Nb3Te4 (P63/m): calculated and measured properties

Lattice constant c
- calculated, GGA-PBEsol: 3.606 Å
- calculated, r²SCAN: 3.665 Å
- calculated, GGA-PBE: 3.636 Å
- measured: 3.647 Å

Volume
- calculated, MACE-MPA-0 (machine-learned potential): 26.39 Å³/atom
- calculated, vdW-DF-cx: 25.39 Å³/atom
- calculated, PET-MAD-S 1.6 (machine-learned potential): 26.51 Å³/atom
- calculated, GGA-PBE: 26.44 Å³/atom
- calculated, DFT-LDA: 24.75 Å³/atom
- calculated, PET-OMAD-S (machine-learned potential): 25.32 Å³/atom
- calculated, PET-OMat-S (machine-learned potential): 26.64 Å³/atom
- calculated, r2SCAN+rVV10: 26.01 Å³/atom
- calculated, vdW-DF: 27.98 Å³/atom
- calculated, HSE: 25.82 Å³/atom
- calculated, SevenNet-l3i5 (machine-learned potential): 26.49 Å³/atom
- calculated, r²SCAN: 26.47 Å³/atom
- calculated, vdW-DF3-opt2: 25.88 Å³/atom
- calculated, GGA-PBEsol: 25.26 Å³/atom
- measured: 25.69 Å³/atom (diffraction)

Bulk modulus
- calculated, GGA-PBEsol: 68.96 GPa
- calculated, r²SCAN: 62 GPa
- calculated, DFT-LDA: 73 GPa
- calculated, PET-MAD-S 1.6 (machine-learned potential): 53.84 GPa
- calculated, r2SCAN+rVV10: 66 GPa
- measured: 70 GPa (synchrotron powder X-ray diffraction in a diamond anvil cell)

Band gap
- calculated, vdW-DF3-opt2: 0.00 eV
- calculated, GGA-PBEsol: 0.00 eV
- calculated, r²SCAN: 0.00 eV
- calculated, r2SCAN+rVV10: 0.00 eV
- calculated, PBEsol+DMFT: 0.00 eV
- calculated, optB88-vdW: 0.00 eV
- calculated, GGA-PBE: 0.00 eV
- calculated, vdW-DF: 0.00 eV
- calculated, vdW-DF-cx: 0.00 eV
- calculated, PW91: 0.00 eV
- calculated, DFT-LDA: 0.00 eV
- calculated, OFR2: 0.00 eV
- calculated, HSE: 0.00 eV
- calculated, rSCAN: 0.00 eV
- measured: 0 eV (Nb3Te4 type, a metal, no gap)

Lattice constant a
- calculated, GGA-PBEsol: 10.66 Å
- calculated, GGA-PBE: 10.79 Å
- calculated, r²SCAN: 10.8 Å
- measured: 10.671 Å

Superconducting temperature
- calculated, r2SCAN, by Allen and Dynes formula: 4.5 K
- calculated, r2SCAN, by McMillan's formula: 4.3 K
- calculated, r²SCAN: 3.9 K
- measured: 1.8 K (Nb3Te4 type)